Computed values

HSE gives tetragonal LiLa2CuO2S2 in P-4m2, #115 (biaxially strained by -1.6% in the (100) plane) a calculated band gap of 3.27 eV. r²SCAN0+SOC predicts that rhombohedral Ga5PAsSb3 in R3m, #160 (biaxially strained by +0.8% in the (10-10) plane) has an energy relative to the unstrained cell of 1.588 meV/atom and a mean in-plane stress, positive in tension of 1.215 GPa. r²SCAN predicts that hexagonal AgF (silver fluoride) in P63/mmc, #194 (biaxially strained by -2.4% in the (0001) plane) has an energy relative to the unstrained cell of 2.607 meV/atom and a mean in-plane stress, positive in tension of -1.316 GPa. MACE-MPA-0 (machine-learned potential) gives tetragonal Fe6TlGe (iron thallium germanide) in P4/mmm, #123 a shear modulus (Hill average) of 49.78 GPa, a Young's modulus (Hill average) of 134.1 GPa, an elastic constant C11 of 191.4 GPa, an elastic constant C12 of 119.5 GPa, an elastic constant C13 of 135.5 GPa and an elastic constant C33 of 155.7 GPa. GGA-PBEsol gives double perovskite Cs2AgInF6 a lowest optical phonon at the zone centre (negative if imaginary) of 56.70 cm⁻¹. r²SCAN gives tetragonal intermetallic BaCa in P4/mmm, #123 a volume of 54.6 Å³/atom. r²SCAN gives orthorhombic InAl5Sb6 (indium aluminum antimonide) in C222, #21 a bulk modulus of 54 GPa. r²SCAN predicts that trigonal NaInTe2 (sodium indium telluride) in P-3m1, #164 has a hole mass (harmonic mean over directions) of 0.413 m_e. r²SCAN gives orthorhombic GaAl2BP4 in Pmm2, #25 (under 1.5 GPa) a lattice constant a of 3.652 Å, a lattice constant b of 7.370 Å, a lattice constant c of 5.280 Å, a density of 3.019 g/cm³, a mean distance to the nearest neighbour of 2.172 Å and a shortest distance from P to its first shell of neighbours of 1.999 Å. GFN1-xTB (tight binding) gives wurtzite BP (biaxially strained by +0.5% in the (10-10) plane) a volume of 12.1 Å³/atom. Experimentally, unstrained BP (F-43m) has a volume of 11.68 Å³/atom (diffraction). GGA-PBEsol gives Cu2SnS3 in Imm2 (at 3 GPa) (remark: without LO-TO splitting) a highest zone-center phonon frequency of 358 cm-1. BLYP predicts that NaZr2AsTe2 in R-3m has a calculated band gap of 0.00 eV.